First-principles data

Q: What does r2SCAN+rVV10 give for palladium disulfide [C2/c, no. 15]?
A: The incompressibility is 67 GPa.

Task: estimate the r2SCAN+rVV10 result for BaEr$_2$Nb$_2$O$_{12}$Sr$_3$ [Cm, no. 8] (remark: 4f levels left out).
Answer: computed band gap 3.75 eV

Q: What does r²SCAN give for B$_2$N$_3$Ni$_2$Sm$_3$ [I4/mmm, no. 139]?
A: The phonon-limited resistivity at 300 K along the most conductive direction (r2SCAN) is 29.36 uOhm cm, the r2SCAN electrical resistivity anisotropy ratio (max/min) is 1.89, the electrical resistivity due to phonon scattering at 77 K, calculated with Ziman's formula and the r2SCAN functional is 2.66 uOhm cm, the relative temperature coefficient of the electron-phonon resistivity, d(ln ρ)/dT, at 300 K is 0.451 % per K, the electron transport lifetime τ$_{tr}$ at 300 K (Drude model, r2SCAN) is 10.4 fs and the plasma energy ħω_p (r2SCAN) is 3.68 eV.

Task: estimate the HSE06+D3 result for diboron trioxide [P2$_1$2$_1$2$_1$, no. 19].
Answer: computed band gap 6.94 eV
Experimentally, B2O3 (amorphous) has an optical gap of 7.2 eV (UV absorption edge).

Q: What does strained cells' levels (r2SCAN, without spin-orbit coupling) give for HgMo$_3$S$_6$ [P6$_3$22, no. 182] (temperature: 900, bands: hse06, carriers: holes, doping: 19)?
A: The deformation potential constant for holes is 3.6 eV.

Q: What does r²SCAN give for Co$_3$Mn (001) [P4/mmm, no. 123]?
A: The surface energy per unit area is 2.26 J m-2.

Q: What does optB86b-vdW give for Ge$_2$Te$_3$ [P$\bar{3}$m1, no. 164]?
A: The cell volume per atom is 27.4 Å³/atom.

Q: What does r2SCAN+rVV10 give for tetrafluorophosphorane [Pbcm, no. 57]?
A: The crystal density is 2.53 g/cm3, the energy relative to competing phases is 22 meV/atom and the E$_{coh}$ per atom is 3.86 eV atom⁻¹.

Q: What does r2SCAN, of the electrons alone, at long wavelengths give for BEL [C2/c, no. 15]?
A: The birefringence Δn is 0.078 and the refractive index is 2.056.

Task: estimate the r2SCAN with the gap of HSE06, with independent particles result for Cs$_8$Mg$_3$Te$_{16}$Zn$_9$ [P2, no. 3] (gap: HSE06, wavelength: 248, period: 100, width: 30, height: 150).
Answer: film refractive index at 248 nm 2.82 and 248 nm k value of the film 1.62

Task: estimate the HSE result for silver antimony disulfide [Cm, no. 8].
Answer: computed direct band gap 1.71 eV, computed band-gap energy (incl. SOC) 0.80 eV, crystal density 5.19 g/cm3 and energy relative to competing phases 75 meV/atom
In experiments on AgSbS2 (miargyrite, monoclinic, Cc), the band gap is 1.72 eV (powder, diffuse reflectance spectroscopy). In experiments on AgSbS2 (phase not stated), the density is 5.2 g/cm³.

Q: What does DD-r2SCANH with spin-orbit coupling give for BeWO4 [F-43m]?
A: The computed band gap is 8.91 eV.

Q: What does r²SCAN give for Au$_4$Cd$_3$Zn [Im$\bar{3}$m, no. 229]?
A: The crystal density is 13.66 g/cm3, the energy relative to competing phases is 37 meV/atom, the E$_{coh}$ per atom is 2.48 eV atom⁻¹ and the electronic DOS g(E$_F$) is 0.23 per eV per atom.

Q: What does r²SCAN give for Be$_4$HgSe$_2$Te$_2$ [P3m1, no. 156] (temperature: 300)?
A: The c-axis lattice thermal conductivity at 300 K from the Boltzmann transport equation with r2SCAN is 3.76 W/(m·K).

Task: estimate the r²SCAN result for ReSc$_2$Tc$_3$ [P6$_3$/mmc, no. 194].
Answer: formation energy from the elements -0.33 eV atom⁻¹

Q: What does r²SCAN give for La$_3$MgSb$_5$ [P6$_3$/mcm, no. 193]?
A: The computed band gap is 0.00 eV.